{"compound": "Be8HfSc3", "space_group": "Fmmm", "method": "LDA", "electronic DOS in a window of about ±0.4 eV centered on the Fermi energy [states/eV per atom]": 0.671}
{"compound": "Ir2Mg2ScTiZn2", "space_group": "P-4m2", "system": "same cell size and shape as Mg2TiVIr2Zn2", "method": "r²SCAN", "electronic DOS in a window of about ±0.2 eV centered on the Fermi energy [states/eV per atom]": 0.562, "polycrystalline shear modulus in the Voigt-Reuss-Hill approximation [GPa]": 62.50, "isotropic Young's modulus in the Voigt–Reuss–Hill (VRH) scheme [GPa]": 167.5, "c11 [GPa]": 290.7, "c12 [GPa]": 79.49, "c13 [GPa]": 154.6}
{"compound": "C8H4As2", "space_group": "P2_1/c", "system": "P = 2 GPa", "method": "HSE06+D3", "calculated band gap E_g [eV]": 1.8}
{"compound": "Y2AgZn4Ga3", "space_group": "P-4m2", "method": "HSE", "formation energy [eV atom⁻¹]": -0.4}
{"compound": "Bi2Pb2Po2S3", "space_group": "P-3m1", "method": "r2SCAN+rVV10", "unit-cell parameter a [angstrom]": 4.273, "lattice parameter c [angstrom]": 17.04, "crystallographic density D_x [g/cm³]": 8.299, "average nearest-neighbour interatomic distance [angstrom]": 3.013}
{"compound": "RhW", "space_group": "Pmma", "method": "GGA-PBEsol", "elastic Debye temperature θ_D [K]": 433.3}
{"compound": "BaCuLaS2Se", "space_group": "Cmcm", "system": "+1.5% equibiaxial strain in (100)", "method": "HSE", "calculated band gap E_g [eV]": 2.1}
{"compound": "In8P3Sb5", "space_group": "Cm", "system": "Cm ordering, 29% unlike pairs", "method": "r²SCAN", "E_rel (reference: Cm ordering, 54% unlike pairs) [meV/atom]": 8.467}
{"compound": "CoFe2Pd9", "space_group": "P4/mmm", "system": "+2.25% shear deformation between [001] and [100]", "method": "optPBE-vdW", "electronic DOS in a window of about ±0.4 eV centered on the Fermi energy [states/eV per atom]": 1.138, "DOS spin polarization near E_F [%]": -53.31, "max. atomic spin moment m_s [μ_B]": 3.194}
{"compound": "AlCoSc2", "space_group": "P4/mmm", "method": "GGA-PBEsol", "crystallographic density D_x [g/cm³]": 4.326, "average nearest-neighbour interatomic distance [angstrom]": 2.746, "unit-cell parameter a [angstrom]": 3.170, "lattice parameter c [angstrom]": 6.714, "mean distance between the aluminum site and the 14 closest atoms [angstrom]": 3.055}
{"compound": "Y2C3N6", "space_group": "C2/m", "method": "PET-MAD-S 1.6 (machine-learned potential)", "formation energy [eV atom⁻¹]": -1.0}
{"compound": "K2NaSbO4", "space_group": "I-4", "method": "r²SCAN", "formation energy [eV atom⁻¹]": -1.7}
{"compound": "Li2CsICl2", "space_group": "I-42m", "method": "rMS-RPBEl", "calculated lowest direct band-gap energy E_dir [eV]": 5.192}
{"compound": "C2CdFeO6", "space_group": "R-3", "system": "ferromagnetic (10-10) planes stacked antiferromagnetically", "method": "GGA-PBEsol", "max. atomic spin moment m_s [μ_B]": 3.437}
{"compound": "CdTiO3", "space_group": "Pnma", "system": "+0.8% uniaxial strain along [001]", "method": "EV93", "energy at which optical absorption first reaches 10 per micrometre [eV]": 2.720, "reflectance R at λ = 589 nm [%]": 24.07, "refractive index n (λ = 589 nm)": 2.927, "extinction coefficient κ (λ = 589 nm)": 0.000, "refractive index n (λ = 193 nm)": 1.869, "extinction coefficient κ (λ = 193 nm)": 1.299}
{"compound": "Bi2HgSn", "space_group": "Fm-3m", "system": "P = 1.5 GPa", "method": "revTPSS", "remark": "doubtful", "electronic DOS in a window of about ±0.2 eV centered on the Fermi energy [states/eV per atom]": 0.645, "average Fermi velocity [10⁵ m/s]": 8.403}
{"compound": "C3Se2", "space_group": "Cmce", "method": "r²SCAN", "conduction-band effective mass [m₀]": 1.06}
{"compound": "GaGeNaSe4", "space_group": "I-4", "system": "same cell size and shape as AgGaGeSe4", "method": "r2SCANh", "calculated lowest direct band-gap energy E_dir [eV]": 3.015}
{"compound": "Br6CoPt", "space_group": "C2/m", "system": "ferromagnetically ordered", "method": "HSE", "max. atomic spin moment m_s [μ_B]": 2.669}
{"compound": "LaSn", "space_group": "Pm-3m", "method": "GGA-PBEsol", "atomic volume [A^3/atom]": 30}
{"compound": "La3LuO9Y2", "space_group": "P3m1", "system": "under biaxial strain of -2.25% in the (10-10) plane, other dimensions fixed", "method": "HSE", "calculated band gap E_g [eV]": 4.9}
{"compound": "CrCu2Pd5", "space_group": "I4/mmm", "method": "MACE-MPA-0 (machine-learned potential)", "remark": "not the ground state", "polycrystalline shear modulus in the Voigt-Reuss-Hill approximation [GPa]": 53.87, "isotropic Young's modulus in the Voigt–Reuss–Hill (VRH) scheme [GPa]": 143.8, "c11 [GPa]": 195.2, "c12 [GPa]": 105.8, "c13 [GPa]": 132.8, "c33 [GPa]": 170.0}
{"compound": "GaLaPtSi", "space_group": "Cmcm", "method": "GGA-PBEsol", "unit-cell parameter a [angstrom]": 4.327, "b [angstrom]": 17.21, "lattice parameter c [angstrom]": 4.312, "crystallographic density D_x [g/cm³]": 8.932, "average nearest-neighbour interatomic distance [angstrom]": 2.649}
{"compound": "Cu3Pd4Sn2", "space_group": "C2/m", "system": "under biaxial strain of +2% in the (100) plane, other dimensions fixed", "method": "r²SCAN", "average nearest-neighbour interatomic distance [angstrom]": 2.669, "minimum first-shell distance around Sn [angstrom]": 2.709, "distance from Sn to its farthest first-shell neighbor [angstrom]": 2.982}
{"compound": "Ga2InN5Sc2", "space_group": "P-1", "method": "GGA-PBEsol", "formation energy [eV atom⁻¹]": -0.8}
{"compound": "MgO3Ti", "space_group": "R32", "system": "R32 ordering, 12% unlike pairs", "measured": "MgO3Ti (R-3): volume = 10.25 Å³/atom (diffraction)", "method": "r²SCAN", "atomic volume [A^3/atom]": 11}
{"compound": "RhV7", "space_group": "Im-3m", "method": "LDA", "compression modulus [GPa]": 227}
{"compound": "Sr2TaNO3", "space_group": "Immm", "system": "at 4 GPa", "method": "PET-MAD-S 1.6 (machine-learned potential)", "atomic volume [A^3/atom]": 14}
{"compound": "AlAsGaP", "space_group": "Pmm2", "system": "+2.25% equibiaxial strain in (100)", "method": "LDA", "remark": "without LO-TO splitting", "ω_max(Γ) [cm-1]": 400}
{"compound": "Cu3Ni5", "space_group": "R-3m", "method": "WC", "remark": "doubtful", "DOS spin polarization near E_F [%]": -47.44}
{"compound": "Al5TiW2", "space_group": "P4/mmm", "system": "uniaxial strain ε = +0.5% along [110]", "method": "MACE-MPA-0 (machine-learned potential)", "atomic volume [A^3/atom]": 15}
{"compound": "pyrite-type MgSe2", "method": "LDA", "formation energy [eV atom⁻¹]": -0.9}